Simulation summary

With MACE-MPA-0 (machine-learned potential), we obtain for orthorhombic HfZr2SnO8 in Pmm2 an enthalpy of formation of -3.07 eV atom⁻¹.
Calculations on monoclinic CuGaSiO4 in Cc (+1% (001) biaxial strain) with r²SCAN yield a calculated minimum direct band gap of 1.304 eV.
With rev-vdW-DF2, we obtain for h-boron nitride (4.5 GPa) a mean atomic volume of 8.2 A^3/atom. Experimentally, BN (P63/mmc) at ambient pressure has a volume of 9.04 Å³/atom (diffraction).
Calculations on monoclinic Mg3Hg3Zn2S8 in C2/m with r²SCAN yield a ⟨d_NN⟩ (Hg site, 6-fold coordination) of 3.045 Å.
With GGA-PBEsol, we obtain for monoclinic Hf5NbN6 in C2/m (+2% strain applied along the [100] axis) a mean atomic volume of 11.3 A^3/atom.
With rSCAN, we obtain for HfZr3O8 in Amm2 (remark: doubtful) a harmonic average of the effective mass of holes over crystal directions of 1.556 mₑ.
With GGA-PBEsol, we obtain for monoclinic Ge2Si3 in C2/m (remark: doubtful) an average electron effective mass of 0.25 mₑ.
Calculations on monoclinic In2Au2O3S3 in C2 (+2% biaxial (100) strain at constant perpendicular cell length) with HSE06@PBE yield a calculated band gap of 0.88 eV.